First-principles data

LuNaSSe (I41md), (110) surface, 11.9 Å film by HSE06@PBE -> computed lowest direct band-gap energy E_dir 3.196 eV
Cr2C (dichromium carbide) (P-3m1), (10-10)-oriented surface, t_film = 7.3 Å by DFT-PBEsol (remark: doubtful) -> electronic density of states near the Fermi level (within about 0.2 eV) 0.852 states/eV per atom
Mn2Sb (dimanganese antimonide) (P4/nmm) by PET-OMat-S (machine-learned potential) (remark: not the ground state) -> formation energy from the elements 0.06 eV atom⁻¹; vs measured: formation enthalpy -27 kJ/mol (give or take 0.015, at 298 K, by direct synthesis calorimetry)
Zn3S2Se(11-20) (P3m1), t_film = 3.9 Å by DFT-PBEsol -> ionisation energy 5.98 eV
PdAl2(111) (Fm-3m), t_film = 13.7 Å by DFT-PBEsol -> work function Φ 4.28 eV
1T-titanium diselenide by PBE+D3(BJ) -> electronic density of states near the Fermi level (within about 0.4 eV) 0.318 states/eV per atom
GeSiO4 (P21/c), (001) surface, 4.7 Å film by DFT-PBEsol -> CBM depth below vacuum 4.00 eV
Ni2SiGe(010) (Pmc21), t_film = 11.3 Å by DFT-PBE (remark: doubtful: it includes the strain energy of another functional's geometry) -> surface energy 2.07 J m-2
Co3Ge2 (P-6m2) by DFT-PBE -> net spin moment 0.39 Bohr magnetons per atom
TaNbN2 (Imm2), (100) surface, 4.4 Å film by DFT-PBE -> surface energy 2.98 J m-2
Sr2LaRuO6 (R-3), Sc substituting for La, 1 in 4 by DFT-PBE (remark: not the ground state; doubtful: the moment doesn't fit the electron count, so bands are partly filled on this k-mesh) -> total spin moment per cell 11.6 Bohr magnetons, maximum local spin moment 1.833 Bohr magnetons
Si5Ge4Sn (R3m) by DFT-PBEsol -> formation energy from the elements 0.06 eV atom⁻¹
Cd3HgSTe3 (R3m) by PET-OMat-S+D3(BJ) (machine-learned potential) -> formation energy from the elements -0.33 eV atom⁻¹
ordoñezite (zinc antimonate), (001)-oriented surface, t_film = 4.7 Å by SevenNet-0 (machine-learned potential) -> surface energy 1.84 J m-2
B2 IrAl(110), t_film = 16.9 Å by SevenNet-0 (machine-learned potential) -> surface energy 1.73 J m-2
Ga4SeS3 (P3m1), neutral S-on-Se antisite, 32-atom cell by PBE+D3(BJ) -> average nearest-neighbor outward relaxation at the defect site -0.027 Å, largest displacement of a host atom 0.027 Å